First-principles data

| Crystal | Space group | Case | expt. | Functional | Remark | Result |
|---|---|---|---|---|---|---|
| CoFePBr | - | nanosheet | - | DFT (LDA) | doubtful | workfunction 5.00 eV |
| GeSiN2O | Cc | +1% uniaxial strain along [010] | - | MACE-MPA-0+D3(BJ) (machine-learned potential) | - | E$_{strain}$ 0.628 meV/atom; uniaxial normal stress (compression negative) 1.571 GPa |
| InGa2P3 | Cm | +0.75% uniaxial strain along [100] | - | DFT (LDA) | - | theoretical minimum vertical band gap 1.003 eV |
| hexagonal Ga$_{3}$V$_{3}$N$_{8}$ | P$\bar{6}$ | - | - | SevenNet-0 (machine-learned potential) | - | elastic modulus C$_{44}$ 19.85 GPa |
| Mg2CdFeO4 | P4/mmm | at 2.5 GPa | - | SevenNet-l3i5 (machine-learned potential) | - | average volume per atom 12.0 Å3/atom |
| tetragonal Mn$_{2}$ZnAl | P4/mmm | +0.75% [110]/[001] shear strain | - | DFT-PBE | - | density of states N(E) averaged over approximately E$_{F}$ ± 0.2 eV 0.691 states/eV per atom; average electron speed at the Fermi level 3.745 10⁵ m/s; DOS spin polarization near E$_{F}$ -47.70 %; maximum atom-resolved spin moment 2.536 μB |
| GaInPSb | Pmm2 | -2% biaxial strain in the (001) plane | - | r2SCAN0 | - | theoretical energy gap 1.05 eV |
| monoclinic ordered Mg$_{0.25}$Zn$_{0.75}$O | Cm | Cm atomic arrangement with 46% mixed pairs | - | DFT-PBE | - | density 4.785 g/cc; average nearest-neighbour interatomic distance 1.992 Å; lattice parameter a 10.55 Å; b lattice parameter 6.575 Å; c lattice constant 7.753 Å; cell angle beta (conventional cell) 132.8 ° |
| Sn3MgO4 | - | sheet, +0.75% biaxial strain in its plane | - | TPSS | doubtful | conduction band minimum below the vacuum level 1.92 eV |
| Mn6RuPtN2 | P4/mmm | +1.5% biaxial strain in the (001) plane, other dimensions held | - | DFT-PBEsol | doubtful | average nearest-neighbour interatomic distance 2.067 Å; min. Mn–1NN distance 1.907 Å; longest center-to-vertex distance in the Mn coordination polyhedron 1.925 Å |
| hexagonal LaFe$_{3}$Sn$_{2}$ | P6/mmm | - | - | DFT-PBE | - | density 7.718 g/cc; average nearest-neighbour interatomic distance 2.771 Å; lattice parameter a 5.647 Å; c lattice constant 4.237 Å; average distance from the Fe site to its 8 nearest neighbors 2.748 Å |
| orthorhombic In$_{2}$GaAlSb$_{4}$ | Pmm2 | - | - | PET-OMAD-S (machine-learned potential) | - | lowest optical phonon frequency at Γ (imaginary shown as negative) 42.48 1/cm |
| monoclinic ordered Si$_{0.375}$Ge$_{0.625}$ | Cm | - | - | LAK | - | average volume per atom 22.6 Å3/atom |
| monoclinic Hf$_{5}$SnN$_{6}$ | C2/m | - | - | PET-OMat-S (machine-learned potential) | - | average volume per atom 12.4 Å3/atom |
| 2H-copper gallium oxide | - | - | - | DFT-PBE | - | enthalpy of formation -1.32 eV per atom |
| orthorhombic Rh$_{3}$Cu$_{4}$Al$_{5}$ | Cmm2 | - | - | PET-OMat-S (machine-learned potential) | - | lowest optical phonon frequency at Γ (imaginary shown as negative) -64.60 1/cm |
| Cd3Zn2Se5 | R3m | +1.5% biaxial strain in the (11-20) plane | - | DFT (r2SCAN) | - | average volume per atom 26.8 Å3/atom |
| tetragonal SrAl$_{2}$SnO$_{6}$ | I$\bar{4}$2m | at a pressure of 6 GPa | - | DFT (r2SCAN) | - | change in cell volume -3.073 % |
| Na2Zn | I4/mcm | - | - | DFT (r2SCAN) | doubtful: it relaxed to a cell whose proportions differ from the given one's by over 8% | theoretical energy gap 0.00 eV |
| monoclinic Hf$_{2}$ZrCN$_{2}$ | C2 | - | - | SevenNet-0 (machine-learned potential) | - | incompressibility 239 GPa |
| cubic MgZrRuAl | F$\bar{4}$3m | with the lattice vectors of MgZrRuGa | - | DFT-PBEsol | - | density of states N(E) averaged over approximately E$_{F}$ ± 0.2 eV 0.741 states/eV per atom; average electron speed at the Fermi level 3.384 10⁵ m/s |
| tetragonal In$_{7}$As$_{6}$Sb | I$\bar{4}$m2 | - | - | DFT-PBEsol | - | density 5.599 g/cc; average nearest-neighbour interatomic distance 2.656 Å; lattice parameter a 4.360 Å; c lattice constant 42.91 Å; average distance from the In site to its 4 nearest neighbors 2.665 Å |
| cubic Cs$_{2}$LiLaF$_{6}$ | Fm$\bar{3}$m | - | - | DFT-PBEsol | - | VRH shear modulus G 11.44 GPa; Hill-averaged Young's modulus 30.95 GPa; elastic modulus C$_{11}$ 41.63 GPa; elastic modulus C$_{12}$ 31.50 GPa; elastic modulus C$_{44}$ 19.56 GPa |
| monoclinic Zn$_{2}$Sn$_{2}$P$_{3}$As | C2 | +1% isotropic strain within the (010) plane | - | DFT-PBEsol | - | lattice parameter a 12.85 Å; b lattice parameter 5.609 Å; c lattice constant 5.737 Å; density 4.810 g/cc; average nearest-neighbour interatomic distance 2.419 Å; min. P–1NN distance 2.366 Å |
| hexagonal NbMoS$_{4}$ | P$\bar{6}$m2 | - | - | rev-vdW-DF2 | - | density of states N(E) averaged over approximately E$_{F}$ ± 0.2 eV 0.442 states/eV per atom |
| alabandite (manganese sulfide) | - | - | highest zone-centre phonon 185 cm⁻¹ (rock salt, infrared reflectance) | DFT-PBE | not the ground state; without LO-TO splitting | highest Γ-point phonon frequency 233 1/cm |
| Nb3As | Pm-3n | +1.12% shear strain between [001] and [110] | - | PET-OMat-S (machine-learned potential) | - | E$_{strain}$ 0.344 meV/atom; τ$_{shear}$ 0.564 GPa |
| trigonal TaPbS$_{3}$Te | P3m1 | at a pressure of 0.5 GPa | - | DFT-PBE | - | density of states N(E) averaged over approximately E$_{F}$ ± 0.2 eV 0.603 states/eV per atom |
| trigonal SbBP$_{2}$ | P3m1 | - | - | PET-MAD-S 1.6 (machine-learned potential) | without LO-TO splitting | highest Γ-point phonon frequency 785 1/cm |
| Hf4S7Se | R3m | - | - | DFT-PBEsol | - | electron band mass 0.24 m0 |
| BaSrHf2O6 | Fm-3m | - | - | AM05 | - | theoretical energy gap 3.56 eV |
| trigonal Ga$_{5}$InN$_{6}$ | P3m1 | - | - | r2SCAN0 | - | theoretical minimum vertical band gap 2.798 eV |